GGA-PBEsol predicts that ordered LiI₀.₅Br₀.₅ (space group I4̄2d) has a calculated band gap of 4.32 eV.

GW (G0W0@r2SCAN) gives Ba3Y4O9 (space group R3) a calculated band gap of 4.80 eV. When it is measured, the band gap is 5.59 eV (powder, diffuse reflectance).

HSE03+SOC gives AgCuZnSiS₄ (space group I4̄) a calculated band gap of 2.14 eV.

revPBE0 predicts that HfZrRh₂As₂ (space group P4̄m2) has a calculated band gap of 2.14 eV.

HSE gives orthorhombic perovskite BiInO₃ (space group Pna2₁) (+1.5% biaxial strain in (010), no Poisson relaxation) a calculated band gap of 4.25 eV.

AM05 predicts that TlNbO₃ (space group P4mm) (remark: doubtful: the result may owe much to the strain of another method's geometry) has a calculated band gap of 1.75 eV.

TASK gives Nb2W2O11 (space group R-3m) a calculated band gap of 3.26 eV.

GW (G0W0@r2SCAN) predicts that Cs₂Zn₂AsP (space group C2/m) has a calculated band gap of 1.19 eV.

r2SCAN+D3(BJ) predicts that AuAlS₂ (space group R3̄m) has a calculated band gap of 1.96 eV.

MN12-SX predicts that KLiBe₂Sb₂ (space group P3̄m1) has a calculated band gap of 1.54 eV.

r2SCAN+rVV10 gives WRu₂Ni (space group P4/mmm) (+2% strain applied along the [001] axis) a calculated band gap of 0.00 eV.

GGA-PBEsol gives YLuCo₂C₂ (space group Fmmm) a calculated band gap of 0.00 eV.

HSE gives Fe3Co2 (space group Fmmm) a calculated band gap of 0.00 eV.

HSE predicts that RuGe2 (space group C2/m) (+0.5% uniaxial strain along [100]) (remark: doubtful) has a calculated band gap of 0.29 eV.

r²SCAN predicts that Ti₆PtGa (space group Pm3̄) has a calculated band gap of 0.00 eV.

evGW0@r2SCAN predicts that Pb₃ZnSTe₃ (space group R3m) has a calculated band gap of 1.35 eV.